Computed values

When tin monosulfide (SnS) (Fm-3m) (lattice parameters set to PbS values) is calculated with LDA, the incompressibility is 47 GPa. In the lab, SnS (Pnma) shows a bulk modulus of 36.6 GPa (synchrotron powder XRD under pressure). When ordered Mg<sub>0.5</sub>Cd<sub>0.5</sub>Se (P3m1) is calculated with r2SCAN, the volume per atom is 27.6 Å³/atom. We ran PBEsol on ordered Sc<sub>0.5</sub>Ga<sub>0.5</sub>N (P4/mmm) and found that its ρ<sub>calc</sub> is 5.659 g/cm^3 and its mean nearest-neighbour distance is 2.182 Å. We ran CHGNet 0.3.0+D3(BJ) (machine-learned potential) on NaFeO2 (C2/m) (+2% biaxial strain in the (001) plane) (remark: doubtful) and found that its strain-induced change in total energy is 5.260 meV atom⁻¹ and its avg. in-plane stress (+ = tension) is 4.024 GPa.